DFT results

CuSe3Br (Pmna, orthorhombic) by r2SCAN meta-GGA -> cell volume per atom 26.4 Å^3/atom; vs measured: volume = 24.80 Å³/atom (diffraction)
Eu2CdP2 (Cmc21, orthorhombic) by r2SCAN+rVV10 -> cadmium electric field gradient (Vzz) 5.80 ×10²¹ V/m², ηQ(Cd) 0.61
Bi2MnSbO8 (Cmmm, orthorhombic) by HSE06 hybrid DFT -> maximum magnitude of the atomic-sphere moment μ(Mn) 3.52 μB, maximum magnitude of the atomic-sphere moment μ(O) 0.11 μB
Cs2RbAu3Sb2 (R-3m, rhombohedral) by r2SCAN+rVV10 -> per-atom electron population of the occupied Cs(5p) states 6.0, barycentre of the filled part of the Cs 5p band referenced to the valence band edge Ev -9.09 eV, per-atom electron population of the occupied Rb(4p) states 6.0, barycentre of the filled part of the Rb 4p band referenced to the valence band edge Ev -12.35 eV, per-atom electron population of the occupied Au(5d) states 9.8, barycentre of the filled part of the Au 5d band referenced to the valence band edge Ev -3.39 eV
Tl2Zn(SeO4)2·6H2O (P21/c, monoclinic) by r2SCAN meta-GGA -> effective mass mn* for electrons 3° away from the c axis 0.89 mₑ, me* (3° from a*) 0.96 mₑ, electron mass parallel to the b-axis 2.4 mₑ
CuCo2F9 (C2) by r2SCAN+U -> conduction-band density-of-states effective mass 3.8 mₑ, effective DOS Nc (T = 300 K) 1.9e+20 cm^-3, spacing of the two lowest conduction bands in the spin channel of the CBM 0.55 eV, hole effective mass 15 mₑ, hole density-of-states effective mass 20 mₑ, valence band effective density of states Nv at 300 K 2.2e+21 cm^-3
Sr2FeHfO6 (P4/mmm, tetragonal) by r2SCAN+U -> mean atoms-in-molecules (AIM) charge on Sr 1.64 e, mean atoms-in-molecules (AIM) charge on Fe 1.96 e, mean atoms-in-molecules (AIM) charge on Hf 2.68 e, mean atoms-in-molecules (AIM) charge on O -1.32 e
EuSn(AsO4)2 (C2/m, monoclinic) by r2SCAN meta-GGA -> cell volume per atom 14.2 Å^3/atom
ZrTi5Zn4 (P4/mmm, tetragonal) by r2SCAN meta-GGA -> G-modulus 58.4 GPa, tensile modulus 151 GPa, ν 0.29, ρ 6.04 g/cm³, bulk modulus (K) 119 GPa, universal elastic anisotropy (AU) 2.3
CaYRhPt (P4mm, tetragonal) by r2SCAN meta-GGA -> colour parameter L* 83, a* 0.00, CIELAB b* 15, C* value in CIELAB color space 15
AuPO4 (I-4, tetragonal) by r2SCAN meta-GGA -> conduction-band density-of-states effective mass 3.8 mₑ, effective DOS Nc (T = 300 K) 1.8e+20 cm^-3, energy difference between the first and second conduction bands 3.01 eV, hole effective mass 4.4 mₑ, hole density-of-states effective mass 13 mₑ, valence band effective density of states Nv at 300 K 1.1e+21 cm^-3
SrAu2Ga5 (C2/m, monoclinic) by r2SCAN meta-GGA -> interband contribution to ε2 at 0.5 eV 66, interband contribution to ε2 at 0.75 eV 50, interband contribution to ε2 at 1 eV 41, interband contribution to ε2 at 1.25 eV 42, interband contribution to ε2 at 1.5 eV 40, interband contribution to ε2 at 2 eV 29